Calculations on Ir1 Ni1 Sr1 (space group No. 74) with PBEsol yield a V/N of 17 Å³/atom.
With HSE06, we obtain for Co7 Cu1 (space group No. 225) a V/N of 12 Å³/atom.
In the lab, PbO (P4/nmm) shows a volume of 19.83 Å³/atom (295 K, diffraction). With PET-OMAD-S (machine-learned potential), we obtain for PbO (space group I4/m) a V/N of 22 Å³/atom.
When unstrained TaSe2 (P63/mmc) is measured, the volume is 21.58 Å³/atom (diffraction). Calculations on 1T-TaSe₂ (ε_[1-100] = -2%, uniaxial) with HSE06+D3(BJ) yield a V/N of 20 Å³/atom.
Calculations on Co4 Ga3 Ge1 (space group No. 123) (ε_[110] = -0.5%, uniaxial) with PBEsol yield a V/N of 12 Å³/atom.
Calculations on Ca2SF2 (space group P-3m1) with LDA yield a V/N of 16 Å³/atom.
Calculations on HfSHBr (space group R3m) with r2SCAN+D3(BJ) yield a V/N of 18 Å³/atom.
Calculations on Sc4SbTe4 (space group C2/m) (-3% uniaxial strain along [001]) with N12 yield a V/N of 26 Å³/atom.
Calculations on As4 Cu1 Zr2 (space group No. 115) with HSE06 yield a V/N of 18 Å³/atom.
With rVV10+SOC, we obtain for Al1 Ga3 P2 Sb2 (space group No. 35) (ε_[001] = +4.5%, uniaxial) a V/N of 26 Å³/atom.
Calculations on Al1 In2 Ti3 (space group No. 123) with r2SCAN+SOC yield a V/N of 18 Å³/atom.
With PBEsol, we obtain for Au2 Cd1 S1 Se2 Si1 Te1 (space group No. 8) a V/N of 24 Å³/atom.
In the lab, Cu2SnS3 (Cc) at ambient pressure shows a volume of 20.06 Å³/atom (293 K, diffraction). With LDA, we obtain for mohite (Cu₂SnS₃) (at p = 3 GPa) a V/N of 19 Å³/atom.
Calculations on Cs1 Lu1 S2 (space group No. 194) with MACE-MPA-0 (machine-learned potential) yield a V/N of 28 Å³/atom.
Calculations on Al4 Gd1 Y1 (space group No. 216) with SOGGA yield a V/N of 20 Å³/atom.
Calculations on Ti3Pb (space group P63/mmc) with PBEsol yield a V/N of 18 Å³/atom.
Calculations on Sc2PbSb (space group R-3m) with r2SCAN+rVV10 yield a V/N of 26 Å³/atom.
Calculations on Cs1 F2 (space group No. 139) with MS1 yield a V/N of 23 Å³/atom.
With rVV10, we obtain for Bi4 Br2 Cl1 I1 Se4 (space group No. 8) a V/N of 33 Å³/atom.
With MACE-MPA-0 (machine-learned potential), we obtain for Al1 Fe2 Si1 (space group No. 225) a V/N of 11 Å³/atom.
With PBEsol, we obtain for C1 Sn1 (space group No. 136) (ε_[001] = +0.5%, uniaxial) a V/N of 17 Å³/atom.
Calculations on Mo1 Ru1 Zr1 (space group No. 107) with r2SCAN yield a V/N of 17 Å³/atom.
With r2SCAN, we obtain for Al1 In1 Zr2 (space group No. 123) ((100)-plane biaxial strain: -0.5%) a V/N of 20 Å³/atom.
With PET-OMat-S (machine-learned potential), we obtain for Al2 As1 Ga2 N3 (space group No. 35) a V/N of 14 Å³/atom.
With PET-OMat-S (machine-learned potential), we obtain for Ca2InGaN2 (space group P4mm) (at 9 GPa) a V/N of 16 Å³/atom.
Calculations on Be1 S4 Te1 Zn4 (space group No. 160) (ε_[11-20] = -2.4%, uniaxial) with HISS yield a V/N of 20 Å³/atom.
Calculations on Sc4HfZrCo6 (space group I4/mmm) with PBEsol yield a V/N of 15 Å³/atom.
Calculations on Mo6 W1 (space group No. 166) with vdW-DF-cx yield a V/N of 15 Å³/atom.
Calculations on Be1 Te2 Zn1 (space group No. 160) with PBEsol yield a V/N of 25 Å³/atom.
With PET-OMat-S (machine-learned potential), we obtain for C1 Mo1 N1 Ru1 W2 (space group No. 44) a V/N of 12 Å³/atom.
When unstrained Al2 Ba1 O4 (P6322) is measured, the volume is 14.88 Å³/atom (diffraction). Calculations on Al2 Ba1 O4 (space group No. 40) ((001)-plane biaxial strain: +2%) with AM05 yield a V/N of 15 Å³/atom.
Calculations on AuAgCuZn (space group F-43m) with PET-OMat-S (machine-learned potential) yield a V/N of 15 Å³/atom.